First-principles data

## SrPt2As2 in P4/nmm
DFT-PBEsol results
atomic volume: 20 Å³ per atom

## trigonal GaAl₂N₃ in P3m1, no. 156, biaxial ε∥ = -2%, (0001) plane
DFT-PBE results
atomic volume: 11 Å³ per atom

## Nb5MoN6 in Amm2, +1% uniaxial strain along [010]
PET-OMAD-S (machine-learned potential) results
atomic volume: 10 Å³ per atom

## hexagonal ordered AlSe₀.₅S₀.₅ in P6₃mc, no. 186
DFT (LDA) results
atomic volume: 22 Å³ per atom

## cubic potassium hexachlorostannate, -1% uniaxial deformation along [111]
DFT-r2SCAN results
atomic volume: 28 Å³ per atom
measured: unstrained K2SnCl6 (Fm-3m): volume = 27.64 Å³/atom (diffraction)

## half-Heusler LuPtBi
DFT-r2SCAN results
atomic volume: 24 Å³ per atom

## cubic PtInSn in F4̄3m, no. 216
DFT-r2SCAN results
atomic volume: 22 Å³ per atom

## tetragonal CaMgF₄ in P4/mmm, no. 123, biaxial ε∥ = +1%, (100) plane
DFT-PBE results
atomic volume: 12 Å³ per atom

## trigonal Mo₃ReS₆Se₂ in P3m1, no. 156, biaxial ε∥ = +1.5%, (0001) plane
PBE+D3(BJ) results
atomic volume: 18 Å³ per atom

## trigonal ordered Ge₀.₂₅Si₀.₇₅C in P3m1, no. 156
DFT-PBE results
atomic volume: 11 Å³ per atom

## trigonal WMo₃SSe₇ in P3m1, no. 156
rev-vdW-DF2 results
atomic volume: 20 Å³ per atom

## β-cristobalite silica in Fd3̄m, no. 227, biaxial ε∥ = +1%, (110) plane
non-SCC DFTB (tight binding) results
atomic volume: 16 Å³ per atom
measured: unstrained SiO2 (Fd-3m): volume = 15.04 Å³/atom (diffraction)